Calculated properties

When Ti2CuAl (P4/mmm, no. 123) is calculated with HSE03 (remark: without LO-TO splitting), the highest Γ-point phonon frequency is 349 cm-1.

We ran MS0 on La7In (Fm-3m) (+3% uniaxial strain along [110]) and found that its electronic DOS in a window of about ±0.2 eV centered on the Fermi energy is 1.254 states/eV per atom, its strain energy Es is 2.831 meV per atom and its uniaxial stress (tension positive) is 1.020 GPa.

When GaS (R3m) (+3% biaxial strain in the (0001) plane, other dimensions held) is calculated with rev-vdW-DF2, the strain energy Es is 14.38 meV per atom and the mean biaxial stress (tension positive) is 3.621 GPa.

When SrPtTe (I41md, no. 109) (constrained to the BaPtTe lattice) is calculated with DFT (r2SCAN), the average nearest-neighbor distance ⟨dNN⟩ is 2.960 Å and the average distance from the Sr site to its 12 nearest neighbors is 3.559 Å.

We ran DFT-PBEsol on Sr2CdBi2 (Cmc21, no. 36) and found that its cell volume per atom is 34.1 A^3/atom.

We ran PET-OMat-S (machine-learned potential) on NbCoIrSi2 (I-4m2, no. 119) and found that its lowest zone-centre optic mode frequency (negative when imaginary) is 86.71 cm-1.

We ran PET-OMat-S (machine-learned potential) on LaCoNiP2 (I-4m2, no. 119) (remark: without LO-TO splitting) and found that its highest Γ-point phonon frequency is 331 cm-1.

When SiS2 (Pna21, no. 33) ((001) in-plane biaxial strain of +1.5%, no out-of-plane cell relaxation) is calculated with hybrid DFT (HSE06), the calculated minimum direct energy gap is 4.337 eV, the strain energy Es is 2.030 meV per atom and the mean biaxial stress (tension positive) is 0.928 GPa.

When MoVC2 (P63/mmc, no. 194) is calculated with PET-OMat-S (machine-learned potential), the bulk modulus B0 is 315 GPa.

When rutile VO2 (+2% [110] uniaxial strain, lateral dimensions fixed) is calculated with DFT (LDA), the electronic DOS in a window of about ±0.2 eV centered on the Fermi energy is 0.640 states/eV per atom, the electron spin polarization in an energy window around EF is 62.05 % and the max. atomic spin moment ms is 0.777 μ_B.

We ran DFT (LDA) on CaTaN2 (R-3m, no. 166) and found that its electronic DOS in a window of about ±0.2 eV centered on the Fermi energy is 0.333 states/eV per atom and its average electron speed at the Fermi level is 5.807 10⁵ m/s.

We ran DFT (LDA) on ordered Rb0.5K0.5LiSe (P4mm, no. 99) (+3% equibiaxial strain in (110)) (remark: without LO-TO splitting) and found that its highest Γ-point phonon frequency is 364 cm-1.

We ran sX-LDA on chalcopyrite MgSiAs2 (-2% equibiaxial strain in (110)) and found that its calculated band-gap energy is 1.38 eV. Experimentally, unstrained MgSiAs2 (I-42d) has a band gap of 1.83 eV.

We ran PBEsol+D3(BJ) on Sr2La2Ag2SeS5 (Cm) and found that its directional harmonic mean hole mass ⟨1/mh*⟩⁻¹ is 0.506 m_0.

We ran PET-OMat-S (machine-learned potential) on Sc2RuZn2 (I4/mmm, no. 139) and found that its formation enthalpy is -0.43 eV atom⁻¹.

When AgIn2 (P4/nmm, no. 129) is calculated with DFT (r2SCAN), the ρλ along the c-axis is 14.42 10⁻¹⁶ Ω m².

When Ga2TeSe (R-3m) is calculated with hybrid DFT (HSE06) (remark: without LO-TO splitting), the highest Γ-point phonon frequency is 166 cm-1.

When Pb2CaS3 (P-3m1) is calculated with GLLB-SC, the directional harmonic mean hole mass ⟨1/mh*⟩⁻¹ is 0.313 m_0.

We ran LDA+SOC on SnGe5 (Imm2, no. 44) (+3% equibiaxial strain in (010)) and found that its electronic DOS in a window of about ±0.2 eV centered on the Fermi energy is 0.070 states/eV per atom.

When BeHgS2 (P-4m2, no. 115) is calculated with DFT (r2SCAN), the calculated minimum direct energy gap is 1.490 eV.

We ran DFT-PBEsol on CaSnO3 (C2/m, no. 12) (remark: without LO-TO splitting) and found that its highest Γ-point phonon frequency is 683 cm-1.

We ran DD-RSH-CAM+SOC on CaPbTi2O6 (P4mm) and found that its calculated band-gap energy is 4.06 eV.

When CsSrTlI6 (P312, no. 149) is calculated with DFT-PBEsol, the bulk modulus B0 is 7 GPa.

We ran DFT-PBEsol on Ni2CoIn3 (Cmmm) and found that its bulk resistivity at room temperature is 11.0 uOhm cm.